Benchmark for NH4Li(NH3)4PNH2S3·NH3 (P-1)

### Volume
| source | value | notes |
|---|---|---|
| r2SCAN+rVV10 | 9.4 Å³/atom | calculated |
| expt. | 9.97 Å³/atom | diffraction |